At the r²SCAN+rVV10, harmonic level, orthorhombic Bi2SiO5 (space group Cmc21) shows a min ω_opt(Γ) (r2SCAN, < 0 if imaginary) of 58 cm-1, a max. phonon frequency at q = 0 (r2SCAN, without NAC) of 1042 cm-1, a lowest cell-doubling phonon frequency (r2SCAN, negative if imaginary) of 28 cm-1, a r2SCAN most negative phonon frequency (0 if no imaginary modes) of 0 cm-1, a maximum phonon frequency (r2SCAN) of 1085 cm-1 and an average phonon frequency (r2SCAN) of 370 cm-1.
According to r²SCAN, harmonic, tetragonal KMgBi (space group P4/nmm) has a min ω_opt(Γ) (r2SCAN, < 0 if imaginary) of 58 cm-1, a max. phonon frequency at q = 0 (r2SCAN, without NAC) of 252 cm-1, a lowest cell-doubling phonon frequency (r2SCAN, negative if imaginary) of 20 cm-1, a r2SCAN most negative phonon frequency (0 if no imaginary modes) of 0 cm-1, a maximum phonon frequency (r2SCAN) of 257 cm-1 and an average phonon frequency (r2SCAN) of 121 cm-1.
According to r²SCAN, harmonic, rhombohedral La2SnSb (space group R-3m) has a min ω_opt(Γ) (r2SCAN, < 0 if imaginary) of 91 cm-1, a max. phonon frequency at q = 0 (r2SCAN, without NAC) of 128 cm-1, a lowest cell-doubling phonon frequency (r2SCAN, negative if imaginary) of 42 cm-1, a r2SCAN most negative phonon frequency (0 if no imaginary modes) of 0 cm-1, a maximum phonon frequency (r2SCAN) of 143 cm-1 and an average phonon frequency (r2SCAN) of 97 cm-1.
According to r²SCAN+rVV10, harmonic, monoclinic Ag2HgSnSeS3 (space group Cm) has a min ω_opt(Γ) (r2SCAN, < 0 if imaginary) of 14 cm-1, a max. phonon frequency at q = 0 (r2SCAN, without NAC) of 338 cm-1, a lowest cell-doubling phonon frequency (r2SCAN, negative if imaginary) of 12 cm-1, a r2SCAN most negative phonon frequency (0 if no imaginary modes) of 0 cm-1, a maximum phonon frequency (r2SCAN) of 345 cm-1 and an average phonon frequency (r2SCAN) of 150 cm-1.
According to r²SCAN, harmonic, delafossite LaCuO2 has a min ω_opt(Γ) (r2SCAN, < 0 if imaginary) of 115 cm-1, a max. phonon frequency at q = 0 (r2SCAN, without NAC) of 651 cm-1, a lowest cell-doubling phonon frequency (r2SCAN, negative if imaginary) of 22 cm-1, a r2SCAN most negative phonon frequency (0 if no imaginary modes) of 0 cm-1, a maximum phonon frequency (r2SCAN) of 709 cm-1 and an average phonon frequency (r2SCAN) of 268 cm-1. In the lab, it shows a highest zone-centre phonon of 652 cm⁻¹ (3-layer polytype, powder, Raman).
At the r²SCAN, harmonic level, KAs (space group P212121) shows a min ω_opt(Γ) (r2SCAN, < 0 if imaginary) of 28 cm-1, a max. phonon frequency at q = 0 (r2SCAN, without NAC) of 212 cm-1, a lowest cell-doubling phonon frequency (r2SCAN, negative if imaginary) of 19 cm-1, a maximum phonon frequency (r2SCAN) of 216 cm-1, an average phonon frequency (r2SCAN) of 118 cm-1 and an edge wavenumber ratio ν_high/ν_low for the first gap in the r2SCAN lattice vibration spectrum (1 in the absence of a gap) of 1.13.
At the harmonic phonons (r²SCAN, with PBEsol+U's Born charges) level, cubic Ni2TiO4 (space group Fd-3m) shows a min ω_opt(Γ) (r2SCAN, < 0 if imaginary) of 162 cm-1, a max. phonon frequency at q = 0 (r2SCAN, without NAC) of 749 cm-1, a lowest cell-doubling phonon frequency (r2SCAN, negative if imaginary) of 112 cm-1, a r2SCAN most negative phonon frequency (0 if no imaginary modes) of 0 cm-1, a maximum phonon frequency (r2SCAN) of 778 cm-1 and an average phonon frequency (r2SCAN) of 365 cm-1.
According to r²SCAN, harmonic, Be15PbGe16P32 (space group P-4) has a min ω_opt(Γ) (r2SCAN, < 0 if imaginary) of 28 cm-1, a max. phonon frequency at q = 0 (r2SCAN, without NAC) of 607 cm-1, a lowest cell-doubling phonon frequency (r2SCAN, negative if imaginary) of 7 cm-1, a r2SCAN most negative phonon frequency (0 if no imaginary modes) of 0 cm-1, a maximum phonon frequency (r2SCAN) of 607 cm-1 and an average phonon frequency (r2SCAN) of 322 cm-1.
At the r²SCAN, harmonic level, monoclinic LaSbS3 (space group P21/c) shows a min ω_opt(Γ) (r2SCAN, < 0 if imaginary) of 24 cm-1, a max. phonon frequency at q = 0 (r2SCAN, without NAC) of 355 cm-1, a lowest cell-doubling phonon frequency (r2SCAN, negative if imaginary) of -31 cm-1, a r2SCAN most negative phonon frequency (0 if no imaginary modes) of -31 cm-1 and a maximum phonon frequency (r2SCAN) of 362 cm-1.
At the r²SCAN, harmonic level, cubic La3GaN (space group Pm-3m) shows a min ω_opt(Γ) (r2SCAN, < 0 if imaginary) of 69 cm-1, a max. phonon frequency at q = 0 (r2SCAN, without NAC) of 314 cm-1, a lowest cell-doubling phonon frequency (r2SCAN, negative if imaginary) of -18 cm-1, a r2SCAN most negative phonon frequency (0 if no imaginary modes) of -18 cm-1 and a maximum phonon frequency (r2SCAN) of 380 cm-1.
According to r²SCAN, harmonic, B2 PdBe has a min ω_opt(Γ) (r2SCAN, < 0 if imaginary) of 373 cm-1, a max. phonon frequency at q = 0 (r2SCAN, without NAC) of 373 cm-1, a lowest cell-doubling phonon frequency (r2SCAN, negative if imaginary) of 105 cm-1, a r2SCAN most negative phonon frequency (0 if no imaginary modes) of 0 cm-1, a maximum phonon frequency (r2SCAN) of 450 cm-1 and an average phonon frequency (r2SCAN) of 266 cm-1.
At the r²SCAN, harmonic level, ScV2Al4 (space group I4/mmm) shows a min ω_opt(Γ) (r2SCAN, < 0 if imaginary) of 164 cm-1, a max. phonon frequency at q = 0 (r2SCAN, without NAC) of 399 cm-1, a lowest cell-doubling phonon frequency (r2SCAN, negative if imaginary) of 104 cm-1, a r2SCAN most negative phonon frequency (0 if no imaginary modes) of 0 cm-1, a maximum phonon frequency (r2SCAN) of 399 cm-1 and an average phonon frequency (r2SCAN) of 254 cm-1.
At the r²SCAN, harmonic level, orthorhombic Ca2AlF7 (space group Pnma) shows a min ω_opt(Γ) (r2SCAN, < 0 if imaginary) of 65 cm-1, a max. phonon frequency at q = 0 (r2SCAN, without NAC) of 681 cm-1, a lowest cell-doubling phonon frequency (r2SCAN, negative if imaginary) of 43 cm-1 and a maximum phonon frequency (r2SCAN) of 705 cm-1.
At the r²SCAN, harmonic level, orthorhombic Y4O4S3 (space group Amm2) shows a min ω_opt(Γ) (r2SCAN, < 0 if imaginary) of 92 cm-1, a max. phonon frequency at q = 0 (r2SCAN, without NAC) of 564 cm-1, a lowest cell-doubling phonon frequency (r2SCAN, negative if imaginary) of 43 cm-1, a r2SCAN most negative phonon frequency (0 if no imaginary modes) of 0 cm-1, a maximum phonon frequency (r2SCAN) of 613 cm-1 and an average phonon frequency (r2SCAN) of 284 cm-1.
According to r²SCAN, harmonic, Sc8SnSi7O28 (space group Cm) has a min ω_opt(Γ) (r2SCAN, < 0 if imaginary) of -53 cm-1, a max. phonon frequency at q = 0 (r2SCAN, without NAC) of 1184 cm-1, a lowest cell-doubling phonon frequency (r2SCAN, negative if imaginary) of -56 cm-1, a r2SCAN most negative phonon frequency (0 if no imaginary modes) of -56 cm-1 and a maximum phonon frequency (r2SCAN) of 1212 cm-1.
According to r²SCAN, harmonic, hexagonal LiB (space group P63/mmc) has a min ω_opt(Γ) (r2SCAN, < 0 if imaginary) of -99 cm-1, a max. phonon frequency at q = 0 (r2SCAN, without NAC) of 1403 cm-1, a lowest cell-doubling phonon frequency (r2SCAN, negative if imaginary) of -63 cm-1, a r2SCAN most negative phonon frequency (0 if no imaginary modes) of -99 cm-1 and a maximum phonon frequency (r2SCAN) of 1457 cm-1.
According to r²SCAN, harmonic, WMo (space group Fd-3m) has a min ω_opt(Γ) (r2SCAN, < 0 if imaginary) of 173 cm-1, a max. phonon frequency at q = 0 (r2SCAN, without NAC) of 218 cm-1, a lowest cell-doubling phonon frequency (r2SCAN, negative if imaginary) of 127 cm-1, a r2SCAN most negative phonon frequency (0 if no imaginary modes) of 0 cm-1, a maximum phonon frequency (r2SCAN) of 257 cm-1 and an average phonon frequency (r2SCAN) of 182 cm-1.
According to r²SCAN, harmonic, Hf8C2O (space group C2/m) has a min ω_opt(Γ) (r2SCAN, < 0 if imaginary) of 27 cm-1, a max. phonon frequency at q = 0 (r2SCAN, without NAC) of 630 cm-1, a lowest cell-doubling phonon frequency (r2SCAN, negative if imaginary) of 55 cm-1, a r2SCAN most negative phonon frequency (0 if no imaginary modes) of 0 cm-1, a maximum phonon frequency (r2SCAN) of 632 cm-1 and an average phonon frequency (r2SCAN) of 233 cm-1.
At the r²SCAN, harmonic level, orthorhombic ZnAlON (space group Pmc21) shows a min ω_opt(Γ) (r2SCAN, < 0 if imaginary) of 106 cm-1, a max. phonon frequency at q = 0 (r2SCAN, without NAC) of 779 cm-1, a lowest cell-doubling phonon frequency (r2SCAN, negative if imaginary) of 87 cm-1, a r2SCAN most negative phonon frequency (0 if no imaginary modes) of 0 cm-1, a maximum phonon frequency (r2SCAN) of 904 cm-1 and an average phonon frequency (r2SCAN) of 426 cm-1.
At the r²SCAN, harmonic level, cubic La3SbI3 (space group I4132) shows a min ω_opt(Γ) (r2SCAN, < 0 if imaginary) of 31 cm-1, a max. phonon frequency at q = 0 (r2SCAN, without NAC) of 171 cm-1, a lowest cell-doubling phonon frequency (r2SCAN, negative if imaginary) of 23 cm-1, a r2SCAN most negative phonon frequency (0 if no imaginary modes) of 0 cm-1, a maximum phonon frequency (r2SCAN) of 171 cm-1 and an average phonon frequency (r2SCAN) of 90 cm-1.
According to r²SCAN, harmonic, rhombohedral ZnTiN2 (space group R-3m) has a min ω_opt(Γ) (r2SCAN, < 0 if imaginary) of -139 cm-1, a max. phonon frequency at q = 0 (r2SCAN, without NAC) of 667 cm-1, a lowest cell-doubling phonon frequency (r2SCAN, negative if imaginary) of -127 cm-1, a r2SCAN most negative phonon frequency (0 if no imaginary modes) of -139 cm-1 and a maximum phonon frequency (r2SCAN) of 678 cm-1.
At the harmonic phonons (r²SCAN+rVV10, with PBEsol's Born charges) level, monoclinic GdSbBr6 (space group C2) shows a min ω_opt(Γ) (r2SCAN, < 0 if imaginary) of 34 cm-1, a max. phonon frequency at q = 0 (r2SCAN, without NAC) of 189 cm-1, a lowest cell-doubling phonon frequency (r2SCAN, negative if imaginary) of 14 cm-1, a r2SCAN most negative phonon frequency (0 if no imaginary modes) of 0 cm-1, a maximum phonon frequency (r2SCAN) of 211 cm-1 and an average phonon frequency (r2SCAN) of 99 cm-1.
At the r²SCAN+rVV10, harmonic level, Ag2ZnIn2S5 (space group C2221) shows a min ω_opt(Γ) (r2SCAN, < 0 if imaginary) of 23 cm-1, a max. phonon frequency at q = 0 (r2SCAN, without NAC) of 347 cm-1, a lowest cell-doubling phonon frequency (r2SCAN, negative if imaginary) of 19 cm-1, a r2SCAN most negative phonon frequency (0 if no imaginary modes) of 0 cm-1, a maximum phonon frequency (r2SCAN) of 355 cm-1 and an average phonon frequency (r2SCAN) of 182 cm-1.
At the r²SCAN, harmonic level, BaHfN2 (space group P4/nmm) shows a min ω_opt(Γ) (r2SCAN, < 0 if imaginary) of 71 cm-1, a max. phonon frequency at q = 0 (r2SCAN, without NAC) of 717 cm-1, a lowest cell-doubling phonon frequency (r2SCAN, negative if imaginary) of 35 cm-1, a r2SCAN most negative phonon frequency (0 if no imaginary modes) of 0 cm-1, a maximum phonon frequency (r2SCAN) of 753 cm-1 and an average phonon frequency (r2SCAN) of 284 cm-1.